We ran r²SCAN on SnSi3O8 in Immm and found that its cell length a is 5.645 Å, its length of lattice vector b is 6.039 Å, its c-axis length is 6.248 Å, its theoretical density is 5.160 g/cm³ and its nearest-neighbor distance averaged over all atoms is 1.799 Å. When MoSSe in Cm (P = 1.5 GPa) is calculated with PBE+D3(BJ), the cell length a is 25.07 Å, the length of lattice vector b is 3.197 Å, the c-axis length is 5.533 Å, the theoretical density is 6.354 g/cm³, the nearest-neighbor distance averaged over all atoms is 2.436 Å and the minimum distance from Se to its nearest neighbors is 2.509 Å. When HgZnS2 in P4/mmm is calculated with GGA-PBEsol, the cell length a is 3.737 Å, the c-axis length is 5.255 Å, the theoretical density is 7.469 g/cm³ and the nearest-neighbor distance averaged over all atoms is 2.627 Å. We ran GGA-PBE on NiCu4Zn5 in P4/mmm (under biaxial strain of +0.8% in the (001) plane) and found that its cell length a is 2.745 Å, its c-axis length is 17.19 Å, its theoretical density is 8.202 g/cm³, its nearest-neighbor distance averaged over all atoms is 2.583 Å, its minimum distance from Zn to its nearest neighbors is 2.524 Å and its maximum first-shell bond length around zinc is 2.745 Å. When Nb2InC MAX phase in P6_3/mmc (under biaxial strain of +1.5% in the (11-20) plane) is calculated with r²SCAN, the cell length a is 3.211 Å, the c-axis length is 14.66 Å, the theoretical density is 8.031 g/cm³, the nearest-neighbor distance averaged over all atoms is 2.412 Å, the minimum distance from In to its nearest neighbors is 3.079 Å and the maximum first-shell bond length around indium is 3.211 Å. In experiments on unstrained Nb2InC (MAX phase, P63/mmc), a = 3.17 Å. In experiments on unstrained Nb2InC (P63/mmc), the density is 8.3 g/cm³. We ran GGA-PBEsol on Ge2Sb2SeTe4 in Cm (under biaxial strain of +1.6% in the (001) plane) and found that its cell length a is 13.36 Å, its length of lattice vector b is 6.033 Å, its c-axis length is 9.344 Å, its theoretical density is 6.091 g/cm³, its nearest-neighbor distance averaged over all atoms is 2.797 Å and its minimum distance from Sb to its nearest neighbors is 2.924 Å. When CdZn2O3 in I-4m2 (under biaxial strain of +1.5% in the (001) plane) is calculated with GGA-PBEsol, the cell length a is 3.366 Å, the c-axis length is 14.03 Å, the theoretical density is 6.083 g/cm³, the nearest-neighbor distance averaged over all atoms is 2.020 Å, the minimum distance from O to its nearest neighbors is 1.986 Å and the maximum first-shell bond length around oxygen is 2.189 Å. When Ni2GeO4 in Fd-3m (no spin) is calculated with GGA-PBEsol, the cell length a is 8.192 Å, the theoretical density is 6.139 g/cm³ and the nearest-neighbor distance averaged over all atoms is 1.889 Å. In the lab, Ni2GeO4 (Fd-3m) shows a = 8.216 Å (8 K, synchrotron powder XRD). When NbRu in P4/mmm is calculated with GGA-PBEsol, the cell length a is 3.028 Å, the c-axis length is 3.367 Å, the theoretical density is 10.44 g/cm³, the nearest-neighbor distance averaged over all atoms is 2.724 Å and the shortest interatomic distance involving Ru is 2.724 Å. Experiment gives it a = 3.106 Å (β' martensite, tetragonal, intermediate-temperature phase). When Ni4GeSi in P-6m2 (P = 2.5 GPa) is calculated with GGA-PBEsol, the cell length a is 3.914 Å, the c-axis length is 4.949 Å, the theoretical density is 8.484 g/cm³ and the nearest-neighbor distance averaged over all atoms is 2.318 Å. We ran GGA-PBE on Hg2SSe in R-3m and found that its cell length a is 4.019 Å, its c-axis length is 19.79 Å, its theoretical density is 9.219 g/cm³ and its nearest-neighbor distance averaged over all atoms is 2.829 Å. When AlBNAs in P-6m2 (P = 1.5 GPa) is calculated with PBE+D3(BJ), the cell length a is 3.246 Å, the c-axis length is 6.264 Å, the theoretical density is 3.682 g/cm³, the nearest-neighbor distance averaged over all atoms is 1.874 Å, the minimum distance from As to its nearest neighbors is 1.874 Å and the maximum first-shell bond length around arsenic is 1.874 Å. When Au2Cu2InSn in I4mm is calculated with r²SCAN, the cell length a is 4.025 Å, the c-axis length is 13.26 Å, the theoretical density is 11.66 g/cm³, the nearest-neighbor distance averaged over all atoms is 2.692 Å, the minimum distance from Sn to its nearest neighbors is 2.759 Å and the maximum first-shell bond length around tin is 2.942 Å. When zinc-blende CdS in F-43m is calculated with GGA-PBEsol, the cell length a is 5.833 Å, the theoretical density is 4.836 g/cm³ and the nearest-neighbor distance averaged over all atoms is 2.526 Å. Experiment gives it a = 5.82 Å (cubic, X-ray diffraction) and a density of 4.82 g/cm³ (cubic). When HfZr2WC4 in Cm (-0.5% uniaxial deformation along [001]) is calculated with GGA-PBEsol, the cell length a is 10.71 Å, the length of lattice vector b is 3.221 Å, the c-axis length is 5.545 Å, the theoretical density is 10.45 g/cm³, the nearest-neighbor distance averaged over all atoms is 2.235 Å and the minimum distance from C to its nearest neighbors is 2.203 Å. We ran r²SCAN on FeSbO4 in F222 (under biaxial strain of +2.4% in the (100) plane) and found that its cell length a is 5.508 Å, its length of lattice vector b is 5.509 Å, its c-axis length is 10.12 Å, its theoretical density is 5.227 g/cm³, its nearest-neighbor distance averaged over all atoms is 1.984 Å and its minimum distance from Sb to its nearest neighbors is 1.962 Å. When unstrained FeSbO4 (rutile, P42/mnm) is measured, the density is 6 g/cm³ (powder). We ran PBE+U on Mg3CoGe2O8 in P21/c and found that its cell length a is 4.978 Å, its length of lattice vector b is 10.45 Å, its c-axis length is 7.843 Å and its lattice parameter β (conventional cell) is 129.2 °. When Ba3ZrTi2O9 in P4mm is calculated with r²SCAN, the cell length a is 4.080 Å, the c-axis length is 12.20 Å, the theoretical density is 6.075 g/cm³ and the nearest-neighbor distance averaged over all atoms is 2.159 Å. We ran GGA-PBEsol on LuScSi2O7 in C2 (under biaxial strain of +0.8% in the (010) plane) and found that its cell length a is 6.648 Å, its length of lattice vector b is 8.543 Å, its c-axis length is 4.740 Å, its theoretical density is 4.897 g/cm³, its nearest-neighbor distance averaged over all atoms is 1.729 Å and its minimum distance from Si to its nearest neighbors is 1.637 Å. When CoP4 in Immm is calculated with GGA-PBEsol, the cell length a is 3.289 Å, the length of lattice vector b is 4.856 Å, the c-axis length is 9.076 Å, the theoretical density is 4.189 g/cm³, the nearest-neighbor distance averaged over all atoms is 2.309 Å and the minimum distance from Co to its nearest neighbors is 2.317 Å. We ran GGA-PBE on Co2Cu2As in P2 and found that its cell length a is 4.968 Å, its length of lattice vector b is 5.173 Å, its c-axis length is 5.011 Å and its lattice parameter β (conventional cell) is 92.70 °. We ran r²SCAN on LaPb2TaO6 in C2/m and found that its cell length a is 10.07 Å, its length of lattice vector b is 5.904 Å, its c-axis length is 6.270 Å, its theoretical density is 8.859 g/cm³, its nearest-neighbor distance averaged over all atoms is 2.129 Å and its lattice parameter β (conventional cell) is 123.4 °. We ran PBE+U on Mn4Ti2O9F2 in C2/m and found that its cell length a is 13.37 Å, its length of lattice vector b is 3.223 Å, its c-axis length is 11.23 Å and its lattice parameter β (conventional cell) is 115.0 °. When ZrGe2SiO8 in Cmmm (under biaxial strain of -1.6% in the (001) plane) is calculated with GGA-PBEsol, the cell length a is 6.118 Å, the length of lattice vector b is 6.319 Å, the c-axis length is 5.975 Å, the theoretical density is 5.644 g/cm³, the nearest-neighbor distance averaged over all atoms is 1.852 Å and the minimum distance from Ge to its nearest neighbors is 1.868 Å. We ran GGA-PBEsol on Cr3TaCN3 in P3m1 (-1.6% uniaxial deformation along [0001]) and found that its cell length a is 2.773 Å, its c-axis length is 10.39 Å, its theoretical density is 9.384 g/cm³, its nearest-neighbor distance averaged over all atoms is 2.033 Å, its minimum distance from N to its nearest neighbors is 2.011 Å and its maximum first-shell bond length around nitrogen is 2.175 Å. We ran GGA-PBEsol on TaNb3N4 in Pmm2 (under biaxial strain of -0.5% in the (001) plane) and found that its cell length a is 2.941 Å, its length of lattice vector b is 5.490 Å, its c-axis length is 5.135 Å, its theoretical density is 10.33 g/cm³, its nearest-neighbor distance averaged over all atoms is 2.184 Å and its minimum distance from Nb to its nearest neighbors is 2.183 Å. We ran GGA-PBE on KLaBi in I4/mmm and found that its cell length a is 5.177 Å, its c-axis length is 18.83 Å, its theoretical density is 5.094 g/cm³ and its nearest-neighbor distance averaged over all atoms is 3.515 Å. When Sn3Ge3Si6N16 in P1 (under biaxial strain of -0.75% in the (010) plane) is calculated with r²SCAN, the cell length a is 5.931 Å, the length of lattice vector b is 8.156 Å, the c-axis length is 8.084 Å, the theoretical density is 4.711 g/cm³, the nearest-neighbor distance averaged over all atoms is 1.762 Å and the minimum distance from Ge to its nearest neighbors is 1.803 Å. When MnFePtNi5 in P4/mmm is calculated with GGA-PBEsol, the cell length a is 3.587 Å, the c-axis length is 7.103 Å, the theoretical density is 10.89 g/cm³, the nearest-neighbor distance averaged over all atoms is 2.502 Å, the minimum distance from Mn to its nearest neighbors is 2.491 Å and the maximum first-shell bond length around manganese is 2.536 Å. We ran GGA-PBEsol on CeLaZn4 in Imm2 and found that its cell length a is 4.549 Å, its length of lattice vector b is 7.327 Å, its c-axis length is 7.372 Å, its theoretical density is 7.306 g/cm³, its nearest-neighbor distance averaged over all atoms is 2.738 Å and its minimum distance from La to its nearest neighbors is 3.087 Å. We ran GGA-PBEsol on HfCo6Ge6 in P6/mmm and found that its cell length a is 4.979 Å, its c-axis length is 7.685 Å, its theoretical density is 9.740 g/cm³, its nearest-neighbor distance averaged over all atoms is 2.424 Å, its minimum distance from Hf to its nearest neighbors is 2.611 Å and its maximum first-shell bond length around hafnium is 3.141 Å. We ran GGA-PBE on FeAl2F9 in P-3m1 (under biaxial strain of -1% in the (0001) plane) and found that its cell length a is 5.236 Å, its c-axis length is 6.576 Å, its theoretical density is 2.986 g/cm³, its nearest-neighbor distance averaged over all atoms is 1.836 Å, its minimum distance from Fe to its nearest neighbors is 1.947 Å and its maximum first-shell bond length around iron is 1.947 Å.